Calculated properties

MACE-MPA-0+D3(BJ) (machine-learned potential) gives In2PAs [Ama2] a V/N of 27.2 Å³/atom.
r2SCAN predicts that ordered PbSnSe1.5S0.5 [No. 139] (at 0.5 GPa) has a V/N of 27.5 Å³/atom.
PBEsol gives cubic SnTiO3 a V/N of 11.9 Å³/atom.
r2SCAN gives inverse perovskite Ba3PbO [No. 221] a V/N of 33.0 Å³/atom. Experiment gives Ba3PbO (Pm-3m) a volume of 32.54 Å³/atom (diffraction).
PBEsol predicts that VAlO3 [No. 155] (+1.5% biaxial strain in the (0001) plane) has a V/N of 9.4 Å³/atom.
PET-MAD-S 1.6 (machine-learned potential) predicts that YSc2In2N5 [No. 160] (+2% biaxial strain in the (0001) plane) has a V/N of 12.8 Å³/atom.
LAK predicts that PbGeSSe [No. 26] (-0.5% biaxial strain in the (010) plane) (remark: doubtful: it relaxed to a cell whose proportions differ from the given one's by over 8%) has a V/N of 27.6 Å³/atom.
PET-OMAD-S (machine-learned potential) predicts that lanthanum yttrium sulfide [No. 156] has a V/N of 24.3 Å³/atom.
PBEsol predicts that indium(III) phosphate [No. 62] has a V/N of 12.5 Å³/atom. Experiment gives InPO4 (Cmcm) a volume of 11.75 Å³/atom (diffraction).
PBE+U gives Gd2CoGe2 [No. 12] a V/N of 20.5 Å³/atom.
r2SCAN gives ordered Hf0.75Zr0.25O2 [No. 25] a V/N of 11.1 Å³/atom.
MACE-MPA-0+D3(BJ) (machine-learned potential) gives InSbSe2Te [No. 160] (+1% biaxial strain in the (0001) plane) a V/N of 27.6 Å³/atom.
AM05 gives Cs2CuInBr6 [Fm-3m] a V/N of 30.9 Å³/atom.
PBEsol predicts that beta-cristobalite silicon dioxide [No. 227] has a V/N of 17.1 Å³/atom. Experiment gives it a volume of 15.04 Å³/atom (diffraction).
SevenNet-l3i5+D3(BJ) (machine-learned potential) predicts that Ba2SrZr3O9 [No. 123] has a V/N of 14.9 Å³/atom.
MACE-MPA-0 (machine-learned potential) gives Mn3Co3Ga2 [No. 166] (+1.2% biaxial strain in the (0001) plane) a V/N of 12.7 Å³/atom.
Stillinger-Weber (force field) gives ordered Cd0.5Zn0.5S [No. 122] a V/N of 22.2 Å³/atom.
r2SCAN predicts that Ga4AsSb3 [Cm] (at 1 GPa) has a V/N of 26.8 Å³/atom.
PET-OMat-S (machine-learned potential) gives NbMoO5 [No. 38] (-1% biaxial strain in the (010) plane) a V/N of 13.9 Å³/atom.
RPBE gives Ge5Si [Imm2] (-3% uniaxial strain along [100]) a V/N of 23.6 Å³/atom.
MACE-MPA-0 (machine-learned potential) predicts that Fe2AlB2 MAB phase (-1.6% biaxial strain in the (001) plane) has a V/N of 8.5 Å³/atom. Experimentally, unstrained Fe2AlB2 (Cmmm) has a volume of 9.28 Å³/atom (diffraction).
PBEsol gives niobium phosphide [No. 109] a V/N of 15.6 Å³/atom.
MACE-MPA-0 (machine-learned potential) predicts that GeSnSTe [P4/mmm] (at 3 GPa) has a V/N of 25.0 Å³/atom.
PBE predicts that FeNiGe2O6 [R-3] (remark: not the ground state) has a V/N of 11.3 Å³/atom.